Calculated properties

| formula | space group | measured | method | result |
|---|---|---|---|---|
| LaCoGe3 | I4mm | a = 4.351, c = 9.872 Å (tetragonal BaNiSn3 type, 300 K, powder X-ray diffraction) | HSEsol | lattice constant a 4.284 Å; lattice constant c 9.704 Å |
| KAg2SbS4 | I-42m | - | HSE06 | computed least direct gap 2.39 eV |